{"formula": "A15 V3As", "case": "+1.5% biaxial strain in the (110) plane", "xc": "DFT (PBE)", "theoretical Eg [eV]": 0.00, "expt.": "unstrained V3As (A15, Pm-3n): band gap = 0 eV (a metal, no gap)"}
{"formula": "GeSiO4", "sg": "Cmmm, No. 65", "case": "+1% uniaxial strain along [100]", "xc": "PBE0", "theoretical Eg [eV]": 5.63}
{"formula": "trigonal magnesium antimonide", "case": "-0.75% biaxial strain in the (0001) plane", "xc": "GW (G0W0 from PBEsol)", "theoretical Eg [eV]": 0.61, "expt.": "unstrained Mg3Sb2 (α, P-3m1): band gap = 0.82 eV (298 K)"}
{"formula": "WCrB8", "sg": "C2/m, No. 12", "case": "+1.2% biaxial strain in the (001) plane", "xc": "DFT (PBE)", "theoretical Eg [eV]": 0.00}
{"formula": "MgZn2O3", "sg": "Imm2, No. 44", "xc": "DFT (PBE)", "theoretical Eg [eV]": 1.42, "expt.": "MgZn2O3 (alloy, P63mc): band gap = 3.99 eV (film, optical transmission)"}
{"formula": "Ba2ZrTiO6", "sg": "P4/mmm, No. 123", "case": "at 16 GPa", "xc": "GW (G0W0 from PBEsol)", "theoretical Eg [eV]": 3.99, "expt.": "Ba2ZrTiO6 (alloy, Pm-3m) at ambient pressure: band gap = 3.3 eV (diffuse reflectance)"}
{"formula": "TaHf3Si3Ge", "sg": "Pm, No. 6", "xc": "AM05", "theoretical Eg [eV]": 0.00}
{"formula": "HfTiZr2O8", "sg": "P-42m", "case": "-1% uniaxial strain along [001]", "xc": "DFT (PBEsol)", "theoretical Eg [eV]": 3.37}
{"formula": "copper germanide", "sg": "Pmmn, No. 59", "case": "on the lattice of Cu3Sn", "xc": "DFT (PBEsol)", "theoretical Eg [eV]": 0.00}
{"formula": "W4Se7Te", "sg": "P3m1, No. 156", "case": "-3.6% biaxial strain in the (0001) plane", "xc": "HSE06@PBE", "theoretical Eg [eV]": 1.14}
{"formula": "PbTiO3", "sg": "Amm2", "case": "+1.5% biaxial strain in the (001) plane", "xc": "HSEsol", "theoretical Eg [eV]": 3.39}
{"formula": "SiSn", "sg": "P63mc", "xc": "GW (G0W0 from PBE)", "theoretical Eg [eV]": 0.58}
{"formula": "BaSrZr2O6", "sg": "Amm2, No. 38", "case": "+1.5% shear strain between [010] and [001]", "xc": "optB86b-vdW", "theoretical Eg [eV]": 3.33}
{"formula": "marcasite-type iron diphosphide", "case": "+4.5% biaxial strain in the (001) plane", "xc": "GW (G0W0 from PBE)", "theoretical Eg [eV]": 0.26, "expt.": "unstrained FeP2 (Pnnm): band gap = 0.37 eV"}
{"formula": "CsLiTa2O6", "sg": "R3m", "xc": "PBE0@PBE", "theoretical Eg [eV]": 5.37}
{"formula": "Cd3Se2Te", "sg": "Cmc21", "case": "-1% biaxial strain in the (010) plane", "xc": "PBEsol+D3", "theoretical Eg [eV]": 0.19}
{"formula": "c-boron nitride", "xc": "HSE06@PBE", "theoretical Eg [eV]": 5.89, "expt.": "band gap = 6.4 eV (cubic)"}
{"formula": "Al8P2As3Sb3", "sg": "P3m1, No. 156", "case": "on the lattice of Ga8P2As3Sb3", "xc": "r2SCAN meta-GGA", "theoretical Eg [eV]": 0.51}
{"formula": "Ge5SiN8", "sg": "R-3m, No. 166", "case": "-1.5% biaxial strain in the (0001) plane", "xc": "DFT (PBE)", "theoretical Eg [eV]": 2.14}
{"formula": "ZnSnO2", "sg": "P4/nmm", "xc": "HSEsol", "theoretical Eg [eV]": 1.98}
{"formula": "SnSiGe8C2", "sg": "Cm, No. 8", "case": "-0.8% biaxial strain in the (010) plane", "xc": "DFT (PBE)", "theoretical Eg [eV]": 0.00}
{"formula": "Ba2CaHf3O9", "sg": "Cmmm, No. 65", "xc": "DFT (PBEsol)", "theoretical Eg [eV]": 3.59}
{"formula": "GST124", "case": "sheet, +2% biaxial strain in its plane", "xc": "HSE06 hybrid DFT", "theoretical Eg [eV]": 0.34}
{"formula": "MgLiP", "sg": "Pnma, No. 62", "xc": "DFT (PBE)", "theoretical Eg [eV]": 0.56, "expt.": "MgLiP (cubic MgAgAs type (C1b, half-Heusler), F-43m): band gap = 2.3 eV (powder, 300 K, UV-Vis diffuse reflectance)"}
{"formula": "low quartz (silica)", "case": "-1% biaxial strain in the (0001) plane", "xc": "HSE06 hybrid DFT", "theoretical Eg [eV]": 7.75, "expt.": "unstrained SiO2 (quartz, P3121): band gap = 9.0 eV (approximate)"}
{"formula": "Ba3NSb", "sg": "Pm-3m, No. 221", "case": "on the lattice of Sr3NSb", "xc": "r2SCAN meta-GGA", "theoretical Eg [eV]": 0.00}
{"formula": "Ta2Co", "sg": "I4/mcm, No. 140", "case": "-1% biaxial strain in the (001) plane", "xc": "DFT (PBE)", "theoretical Eg [eV]": 0.00, "expt.": "unstrained Ta2Co (C16, I4/mcm): band gap = 0 eV (a metal, no gap)"}
{"formula": "GaAlAsSb", "sg": "P3m1, No. 156", "xc": "DFT-LDA", "theoretical Eg [eV]": 0.33}
{"formula": "LaNaO2", "sg": "R-3m, No. 166", "case": "on the lattice of LaCuO2", "xc": "B3LYP", "theoretical Eg [eV]": 3.41}
{"formula": "ThCr2Si2-type Ba122", "case": "+1% biaxial strain in the (001) plane", "xc": "DFT (PBE)", "theoretical Eg [eV]": 0.00, "expt.": "unstrained BaFe2As2 (phase not stated): band gap = 0 eV (a metal, no gap)"}
{"formula": "CdZnSn2O6", "sg": "R3, No. 146", "case": "-0.5% biaxial strain in the (0001) plane", "xc": "PBE0@PBE", "theoretical Eg [eV]": 3.70}
{"formula": "Tl2Ga2Se3Te", "sg": "P3m1, No. 156", "case": "+2.4% uniaxial strain along [11-20]", "xc": "PBE+D3", "theoretical Eg [eV]": 0.00}